Simulation summary

formula	symmetry	case	theory	remark	result	experiment
cubic Ag2O	Pn-3m	-	PET-OMat-S (machine-learned potential)	without LO-TO splitting	ω_max(Γ) 515 cm^-1	highest zone-centre phonon 540 cm⁻¹ (powder, 300 K, far-infrared absorption)
monoclinic manganese chloride	C2/m, No. 12	-3% biaxial strain parallel to (001), zero out-of-plane strain	DFT-LDA	doubtful	hole effective mass (harmonic mean over directions) 1.361 m₀	-
monoclinic Cd4MnO5	C2/m, No. 12	-	PBE+U	-	cell parameter a 14.60 angstrom; unit-cell parameter b 3.338 angstrom; c lattice constant 11.10 angstrom; β (conventional cell) 102.1 °	-
cubic Ru3O4	Fd-3m, No. 227	-	DFT (PBEsol)	-	calculated density 7.840 g/cm³; mean nearest-neighbor separation 2.011 angstrom; cell parameter a 8.537 angstrom; first-shell ⟨d⟩ at the Ru site 2.039 angstrom	-
orthorhombic Ba3CaV4O12	Pmmm, No. 47	-	PBE+U	-	cell parameter a 3.907 angstrom; unit-cell parameter b 5.645 angstrom; c lattice constant 11.23 angstrom	-
trigonal Al8Te2Se3S3	P3m1, No. 156	-	r²SCAN+rVV10	-	effective mass of electrons 0.65 m₀	-
HfSi2	Fddd	-	r2SCAN meta-GGA	-	calculated density 8.137 g/cm³; mean nearest-neighbor separation 2.627 angstrom; cell parameter a 5.027 angstrom; unit-cell parameter b 8.580 angstrom; c lattice constant 8.882 angstrom; average distance from the Hf site to its 10 nearest neighbors 2.802 angstrom	HfSi2 (C49, Cmcm): density 8030 kg/m³
tetragonal ZrNbCN	P4/mmm, No. 123	-	r2SCAN meta-GGA	without LO-TO splitting	ω_max(Γ) 575 cm^-1	-